Calculated properties

MACE-MPA-0 (machine-learned potential) predicts that neutral H in an interstitial position in Y3AgIn5 (P31m) (relative to the pure elements, supercell of 27 atoms) has a formation enthalpy of -0.23 eV.
TM predicts that a neutral Mo-on-Al antisite (14-fold site) in V2Mo2Al3 (R-3m) (periodic cell with 28 atoms) has an electronic density of states near the Fermi level (within about 0.4 eV) of 0.676 states/eV per atom.
sX-LDA predicts that a (010) slab of TlGeI3 (Pnma) (8.6 Å thick) has an electron affinity χ of 3.43 eV.
MS-B86bl gives the (010) surface of Y2Cu2O5 (C2/m) (5.8 Å film) a valence band maximum below the vacuum level of 3.97 eV.
mBEEF predicts that a (001) slab of HfCoAl2 (Cmcm) (13.2 Å thick) has an electron work function of 4.14 eV.
DFT-PBEsol predicts that SrRu2O6 (P6_3/mcm) (remark: without LO-TO splitting) has a highest optical phonon frequency at Γ of 647 1/cm. As measured, SrRu2O6 (layered hexagonal, Ru honeycomb, P-31m) has a highest zone-centre phonon of 632.5 cm⁻¹ (powder, 300 K, polarized Raman).
DFT-PBEsol predicts that the (100) surface of KHSe3 (P-1) (6.3 Å film) has a valence band maximum below the vacuum level of 4.50 eV.
r²SCAN+SOC predicts that the (11-20) surface of Sc3GeS2 (P-3m1) (3.7 Å film) has an electronic density of states near the Fermi level (within about 0.2 eV) of 0.516 states/eV per atom.
r²SCAN+D3(BJ)-ATM gives a (11-20) slab of CsRhSe2 (P-3m1) (9.7 Å thick) a theoretical bandgap energy of 0.45 eV.
DFT-r2SCAN predicts that a neutral Al vacancy (11-fold site) in HfCoAl5 (P4/mmm) (relative to the pure elements, supercell of 28 atoms) has a formation enthalpy of 2.06 eV.
DFT-HSE06 predicts that a (11-20) slab of SrCoO6At (P312) (5.2 Å thick) has a valence band maximum below the vacuum level of 7.08 eV.
DFT-HSE06 predicts that a neutral Al vacancy in Ca2Rh3Al (R-3m) (relative to the pure elements, supercell of 24 atoms) (remark: doubtful: it includes the strain energy of another functional's geometry) has a formation enthalpy of 3.38 eV.
DFT-HSE06 predicts that a neutral Ta-on-W antisite (site 1 of 2) in a sheet of Ta2W2MoS10 (periodic cell with 30 atoms) has a theoretical largest gap near E_F of 1.353 eV and a theoretical E_LUMO − E_HOMO of 0.000 eV.
rev-vdW-DF2 predicts that a Te dopant on a S site in LaAuS2 (Pnnm) (1 of 16 replaced) (remark: doubtful: it includes the strain energy of another functional's geometry) has a substitutional energy of 1.33 eV.
DFT-r2SCAN predicts that the (100) surface of ZrTi4Ir (C2/m) (12.1 Å film) has an electronic density of states near the Fermi level (within about 0.2 eV) of 1.078 states/eV per atom.
DFT-HSE06 predicts that Y3Zr3TaN8 (R-3m) has an electronic density of states near the Fermi level (within about 0.4 eV) of 0.160 states/eV per atom.